Computed values

| crystal | space group | method | result | measured |
|---|---|---|---|---|
| Ba3AlN3 | P63/m | r2SCAN meta-GGA | average volume per atom 23 Å3/atom | - |
| orthorhombic RaAl3 | Cmcm, #63 | r2SCAN meta-GGA | density 4.60 g/cc; energy above the convex hull of competing phases 42 meV per atom; cohesion energy 3.21 eV per atom; DOS at E_F 0.36 per eV per atom | - |
| cubic ZnSc2S4 | Fd-3m, #227 | HSE06 hybrid DFT | calculated band gap 1.6 eV | band gap 2.1 eV (powder, 300 K, optical) |
| Al-containing Ge(001) at +3% strain in equilibrium with a reservoir of Br at Δμ = −0.4 eV | - | r2SCAN meta-GGA | surface-clearing potential -0.877 eV; average surface stress f -0.0482 N/m; phase-boundary distance 0.44 eV; E_segr -0.361 eV | - |